Computed values

Within SevenNet-l3i5 (machine-learned potential), Zr$_{5}$TaRu$_{8}$Ga$_{2}$ (P2/m) (+2.4% biaxial strain in the (100) plane, other dimensions held) is found to have a strain energy of 25.48 meV atom⁻¹ and a ⟨σ$_{∥}$⟩ (tension positive) of 9.727 GPa.

Within PET-MAD-S 1.6 (machine-learned potential), MgZn$_{3}$S$_{2}$Te$_{2}$ (R3m) is found to have an elastic tensor component C$_{44}$ of 16.02 GPa, a Poisson's ratio from the Hill-averaged bulk and shear moduli of 0.315, a longitudinal sound speed in the polycrystalline material of 4.283 km s⁻¹, a speed of sound (shear waves, polycrystal) of 2.227 km s⁻¹ and a Debye temperature (elastic) of 254.2 K.

Zn$_{2}$SnGeN$_{4}$ (Pmn2$_{1}$) was studied in PET-MAD-S 1.6 (machine-learned potential), where its frequency of the lowest Γ-point optical mode (negative values denote imaginary frequencies) equals 108.3 cm^-1.

Within DFT-r2SCAN, 36H-silicon carbide (-1.5% biaxial strain in the (0001) plane) is found to have a computed band-gap energy of 2.13 eV. When unstrained SiC (phase not stated) is measured, the band gap is 3.26 eV.

CaRuC (P4/nmm) was studied in DFT-PBEsol, where its electronic density of states near the Fermi level (within about 0.2 eV) equals 0.456 states/eV per atom.

wurtzite mercury selenide was studied in PET-MAD-S 1.6 (machine-learned potential), where its V/N equals 29.8 Å3/atom. In the lab, HgSe (F-43m) shows a volume of 28.07 Å³/atom (diffraction).

Bi4Se3Te3 (R3m) was studied in DFT-HSE06, where its computed band-gap energy equals 0.60 eV.

Cs3TlF6 (I4/mmm) was studied in DFT (LDA), where its ΔH$_{f}$ equals -2.56 eV per atom.